GGA-PBEsol gives CaCu5-type LaCo$_5$ (at 9 GPa) a cell volume per atom of 13 Å^3/atom. Experiment gives LaCo5 (P6/mmm) at ambient pressure a volume of 14.96 Å³/atom (diffraction).
GGA-PBEsol predicts that tetragonal MnNb$_2$O$_6$ (P4$_2$/mnm, #136) (+1.6% uniaxial strain along [110]) has an average Poisson strain of -0.225 %.
PET-OMAD-S (machine-learned potential) gives tetragonal ordered Rb$_{0.5}$K$_{0.5}$Br$_{0.5}$I$_{0.5}$ (P4/mmm, #123) a cell volume per atom of 42 Å^3/atom.
GGA-PBE gives a two-dimensional structure of Zr$_2$VSe$_6$ an average nearest-neighbour interatomic distance of 2.611 Å, a thickness between the outermost atoms of 3.264 Å, a length of lattice vector a of 3.668 Å, a lattice constant b of 18.99 Å and a mean Zr-site bond distance (CN = 6) of 2.685 Å.
GGA-PBE predicts that cubic Ni (Fm$\bar{3}$m, #225) (-0.8% uniaxial strain along [001]) has a net spin moment of 0.6 μ_B/atom. Measurements on unstrained Ni (fcc, Fm-3m) find a saturation moment per atom of 0.61 μB.
PET-OMat-S (machine-learned potential) gives α-MnTe (P63/mmc) (-1% biaxial strain in the (0001) plane) (remark: doubtful: it relaxed to a cell whose proportions differ from the given one's by over 8%) a total energy per atom referenced to zero strain of 0.990 meV per atom and an average in-plane stress (tensile positive) of -0.530 GPa.
GGA-PBE gives tetragonal ordered Hf$_{0.5}$Ti$_{0.5}$O$_2$ (I$\bar{4}$m2, #119) an average ε$_∞$ of 5.386, a polarization-averaged long-wavelength refractive index of 2.321 and a linear birefringence (e-ray index minus o-ray index) of -0.146. As measured, Hf0.5Ti0.5O2 (orthorhombic, Pbcn) has a refractive index of 2.2 (film, at 550 nm, annealed, XPS Hf:Ti 0.38:0.62).
optB88-vdW predicts that MoReS2Se2 (R3m) has an E$_{form}$ of -0.6 eV atom⁻¹.